Q: What does N12 give for neptunium monosulfide [Pm-3m]?
A: The mean density of states in a window of roughly ±0.4 eV centred on EF is 2.409 states/eV per atom, the spin polarization near EF is 85.74 % and the maximum local spin moment is 4.299 μB.
As measured, NpS (Fm-3m) has an ordered moment of 0.7 μB (for Np).